Calculated properties

At the CHGNet 0.3.0+D3(BJ) (machine-learned potential) level, trigonal MgBe$_2$P$_2$ (P$\bar{3}$m1) shows a volume of 13.8 Å³/atom.
At the GW (G0W0@LDA) level, ZnO (ε_[0001] = +0.5%, uniaxial) shows a theoretical smallest direct gap of 2.177 eV. As measured, unstrained ZnO (P63mc) has a band gap of 3.3 eV (298 K).
At the r²SCAN level, monoclinic Ca$_4$SnPbO$_8$ (P2/m) (-2% biaxial strain parallel to (100)) (remark: doubtful) shows a hole mass (harmonic mean over directions) of 1.925 m_e.
At the r²SCAN level, monoclinic InGa$_2$AlO$_6$ (Cm) (+3% uniaxial deformation along [010], cell otherwise fixed) shows a theoretical band gap of 2.77 eV.
At the MACE-MPA-0+D3(BJ) (machine-learned potential) level, orthorhombic ordered Ga$_{0.5}$Al$_{0.5}$Sb (Pmn2$_1$) shows a bulk modulus of 58 GPa.
At the WC level, calcite-type NiCO$_3$ (ferromagnetic (0001) sheets with alternating magnetization) shows a largest spin moment on one atom of 1.510 μB and an energy relative to the ferromagnetic start of -30.67 meV per Ni atom. Measurements on NiCO3 (R-3c) find an ordered moment of 1.9 μB (for Ni, at 4.5 K, by neutron diffraction, on a powder).
At the GW (G0W0@PBE) level, rhombohedral SrAl$_2$ZrO$_6$ (R32) shows a theoretical smallest direct gap of 5.321 eV.
At the PW91 level, HgTe (P3221) shows a theoretical band gap of 0.59 eV. Measurements on HgTe (zincblende, F-43m) find a band gap of 0.0 eV (298 K, zero-gap, direct).